Computed values

r2SCAN gives TaNbO₄I₂ [P2₁/m] a volumetric mass density of 6.19 g cm⁻³, an energy relative to the most stable decomposition products of 10 meV/atom and a cohesive energy of the solid of 5.78 eV atom⁻¹.

PBEsol predicts that ScAlN₂ [R-3m] (compare: mixture) has a GGA-PBEsol atomic volume of 9.73 Å³/atom and an E_f (PBEsol) of -1.636 eV atom⁻¹.

r²SCAN+U predicts that MgNiTc₂O₆ [R3] has a volumetric mass density of 5.91 g cm⁻³ and an energy relative to the most stable decomposition products of 23 meV/atom.

r2SCAN gives Ni₃CoO₄ [R-3m] a volumetric mass density of 6.80 g cm⁻³, an energy relative to the most stable decomposition products of 32 meV/atom and a cohesive energy of the solid of 4.90 eV atom⁻¹.

r²SCAN+rVV10 gives Rb₂TeO₄ [I4/mmm] a magnetization M of 0.0 μB/atom.

r2SCAN predicts that Be₃Al₂P₄ [I-42m] has a volume per atom of 16 Å³/atom.

r²SCAN+U gives Li₅Fe₃Ga₂O₁₀ [Pm] a volume per atom of 11 Å³/atom.

r2SCAN predicts that Ti₄FeGeSb₂ [I4/mcm] (spin polarisation off) has a formation energy per atom of -0.4 eV atom⁻¹.

r²SCAN+rVV10 gives Rb₂CrF₆ [P6₃mc] a shear modulus of elasticity of 14 GPa and a Young's modulus of 35 GPa.

r²SCAN+rVV10 predicts that CaGa₂S₄ [I-4] has a formation energy per atom of -1.3 eV atom⁻¹.

r²SCAN+rVV10 predicts that RbNbBr₃ [P6₃/mmc] has a volume per atom of 30 Å³/atom.

r²SCAN+rVV10 gives Tl₄GeTe₃ [Cc] a volumetric mass density of 8.31 g cm⁻³, an energy relative to the most stable decomposition products of 33 meV/atom and a cohesive energy of the solid of 2.88 eV atom⁻¹.

r²SCAN+rVV10 predicts that KLu2F7 [P4/mbm] has a magnetization M of 0.0 μB/atom.

r²SCAN+rVV10 predicts that Rb₂MoO₄ [C2/m] has a volume per atom of 20 Å³/atom. Measurements on it find a volume of 20.24 Å³/atom (diffraction).

r²SCAN+U predicts that brownmillerite Ca₂MnFeO₅ has a largest local moment of 3.67 μ_B, a μ_0M_s of 0.00 T and an energy gain of the FM state over the most stable alternative spin configuration of -115 meV per magnetic atom.

r²SCAN+U gives NiF₃ [C2/m] a volumetric mass density of 3.18 g cm⁻³.

r2SCAN gives TiMnB₄ [P6/mmm] a volumetric mass density of 4.84 g cm⁻³, a cohesive energy of the solid of 6.10 eV atom⁻¹ and a density of states at the Fermi energy of 0.307 per eV per atom.

HSE06 predicts that LaSbTe [Pnma] has a theoretical Eg (direct) of 0.86 eV.

r2SCAN predicts that Sc₃Ni₉In₄ [Pm-3m] has an incompressibility of 138 GPa.

r2SCAN gives FeNiB2 [Pmmn] a theoretical bandgap energy of 0.0 eV.

r2SCAN gives Cu₂O(SeO₄) [C2/m] a largest local moment of 0.64 μ_B, a μ_0M_s of 0.00 T and an energy gain of the FM state over the most stable alternative spin configuration of -17 meV per magnetic atom.

r2SCAN gives ThUOs₆B₂ [Fm-3m] a volume per atom of 15 Å³/atom.

r²SCAN+rVV10 predicts that FeCr(BO3)2 [P21/c] has a volumetric mass density of 4.30 g cm⁻³, an energy relative to the most stable decomposition products of 0 meV/atom and a cohesive energy of the solid of 6.20 eV atom⁻¹.

HSE06 predicts that Mg₃OsH₆ [Cm] has a theoretical Eg (direct) of 3.08 eV.

LAK gives Ca₂BeP₂ [Ibam] a formation energy per atom of -1.1 eV atom⁻¹.

r²SCAN+rVV10 gives LaThI₆ [Pm] a magnetization M of 0.0 μB/atom.

r2SCAN gives half-Heusler LuPdSb [F-43m] a volumetric mass density of 9.83 g cm⁻³, an energy relative to the most stable decomposition products of -168 meV/atom and a cohesive energy of the solid of 4.83 eV atom⁻¹.

r²SCAN+U+rVV10 predicts that MnFeBr4 [R-3m] has a magnetization M of 0.2 μB/atom.

vdW-DF3-opt2 gives Li3ScTiS5 [Cm] a magnetization M of 0.0 μB/atom.

r2SCAN predicts that LiMn₂ZnN [P4/mmm] has a volume per atom of 12 Å³/atom.

r2SCAN predicts that V₂As₃ [C2/m] has a formation energy per atom of -0.3 eV atom⁻¹.

r²SCAN+U gives Fe₄O₅F [P1] a theoretical bandgap energy of 1.1 eV.